| Crystal | Symmetry | System | Functional | Remark | Result | measured |
|---|---|---|---|---|---|---|
| (010) orthorhombic ditungsten carbide surface | - | thickness t = 6.0 Å | r²SCAN | - | work function φ 4.37 eV | W2C (phase not stated): work function = 4.58 eV (thermionic emission) |
| selenium monosulfide | P4/mmm, tetragonal | - | WC | - | calculated Eg 0.00 eV | - |
| Ni5Y | P6/mmm, hexagonal | - | PBEsol | - | density of states within about 0.4 eV of the Fermi energy 1.092 states/eV per atom; spin polarization near the Fermi level -25.93 %; highest spin magnetic moment among all atomic sites 0.346 Bohr magnetons | - |
| cobalt disulfide | Pa-3, cubic | - | HSEsol | - | magnetization M 0.33 μB per atom | saturation moment per atom = 0.3 μB (pyrite) |
| (100) AgInTe2 surface | P-421m, tetragonal | thickness t = 3.7 Å | PBEsol | - | electron affinity 4.44 eV | - |
| molybdenum trioxide | P4/nmm, tetragonal | - | LDA | - | maximum zone-centre phonon frequency ω_max of the modelled cell 1009 cm⁻¹ | - |
| Hf3Zr3CN5 | P31m | - | PBEsol | - | mean atomic volume 11.7 A^3/atom | - |
| delta3-molybdenum mononitride | - | W_Mo (site 2 of 2), with 12.5% tungsten | PBE | - | density of states within about 0.4 eV of the Fermi energy 0.407 states/eV per atom | - |
| (11-20) sodium yttrium sulfide surface | R-3m, rhombohedral | thickness t = 5.9 Å | rSCAN | doubtful: it includes the strain energy of another functional's geometry | E_surf 1.03 J m⁻² | - |
| ordered Hf0.5Ti0.5S2 | Cmmm, orthorhombic | - | r²SCAN | - | lattice constant a 8.389 Å; cell parameter along the b axis 8.451 Å; c-axis length 3.571 Å | - |
| hcp Al | P63/mmc | (10-10) surface, 14.8 Å film | PBE | - | E_surf 0.83 J m⁻² | Al (Fm-3m): mean surface energy = 1.1 J/m² (300 K, approximate) |
| Ni17Th2 | P63/mmc, hexagonal | neutral V_Th (18-fold site), 38-atom supercell, Th-rich conditions | MACE-MPA-0 (machine-learned potential) | - | energy of formation 5.72 eV | - |
| BiSbTe3 | R3m | - | HSE06 | - | calculated Eg 0.32 eV | - |
| GaAlAsBi | R3m, rhombohedral | neutral V_Ga, 28-atom simulation cell, with respect to the elemental phases | PET-OMAD-S (machine-learned potential) | - | energy of formation 1.63 eV | - |
| ordered Cd0.4Zn0.6S | Cm, monoclinic | neutral V_S (site 2 of 5), 30-atom simulation cell, with respect to the elemental phases | PBE | doubtful: it includes the strain energy of another functional's geometry | energy of formation 2.82 eV | - |
| WNbS2Se2 | P-6m2, hexagonal | P_S, with 25% phosphorus | PBE+D3(BJ) | - | ⟨dNN⟩ (dopant site, 3-fold coordination) 2.411 Å; relative change in volume per atom -2.622 % | - |
| Sn4KP3O12 | R3c, rhombohedral | - | PBE | - | directionally averaged hole effective mass (harmonic mean) 2.232 mₑ | - |
| L10 PdNi | P4/mmm, tetragonal | - | AM05 | doubtful: it includes the strain energy of another functional's geometry | enthalpy of mixing ΔH_mix with respect to pure Fm-3m nickel and Fm-3m palladium 39.50 meV/atom | - |
| ordered AlSb0.5As0.5 | P-4m2, tetragonal | S_As, 1-in-8 replacement | PBEsol | - | lattice constant a 4.202 Å; c-axis length 5.851 Å; ⟨dNN⟩ (dopant site, 4-fold coordination) 2.481 Å; relative change in volume per atom -0.697 % | - |
| cubic zinc selenide | - | - | PBEsol | - | calculated Eg 1.25 eV | band gap = 2.69 eV |
| Sn2Si3CGe4 | Imm2, orthorhombic | - | r²SCAN | - | density of states within about 0.4 eV of the Fermi energy 0.102 states/eV per atom | - |
| LuH2 | I4/mmm | neutral Lu vacancy, under -2% of biaxial strain in the (001) plane, 24-atom cell, H-rich | LAK | doubtful: it includes the strain energy of another functional's geometry | energy of formation 0.82 eV | - |
| Co2Ni3Cu2 | R3m | (11-20) surface, 3.7 Å film | PBE | - | E_surf 2.11 J m⁻² | - |
| alpha-germanium monosulfide | - | two-dimensional crystal, thickness of 3 layers | LDA | - | ionisation energy 5.01 eV | GeS (orthorhombic layered, Pnma): ionisation energy = 5.74 eV (XPS) |